WS2 (tungsten disulfide) [P63/mmc], sheet, 1 layer by rev-vdW-DF2 => electron affinity 3.95 eV [observed: WS2 (R3m): electron affinity = 3.62 eV (film, 1 layer, inverse photoemission with UPS)]
NbS2 (niobium disulfide) [P42/mnm], (100) surface plane, 9.0 Å film by PBE => E_vac − EF 5.46 eV
WSSe [Cm], sheet, 3 layers by LDA (remark: doubtful) => electron effective mass m* 0.58 m_0
TiCoNiAl [P4mm] by PBE => magnetic moment per atom 0.21 Bohr magnetons per atom